Calculated properties

At the vdW-DF2 level, BeGeN₂ [Pna2₁, no. 33] shows a computed minimum direct band gap of 3.758 eV. Measurements on BeGeN2 (Pmc21) find a band gap of 4.9 eV (powder, diffuse reflectance).
At the DFT-r2SCAN level, CuSnBiTe₃(110) surface [P2₁/m, no. 11] (7.7 Å thick) shows a computed minimum direct band gap of 0.854 eV.
At the r2SCAN+SOC level, the (001) surface of IrPTe [Pbca] (6.1 Å film) shows a computed minimum direct band gap of 0.946 eV.
According to DFT-PBEsol, the (010) surface of dicesium selenide (Cs₂Se) [Fdd2, no. 43] (4.8 Å thick) has a computed minimum direct band gap of 1.910 eV.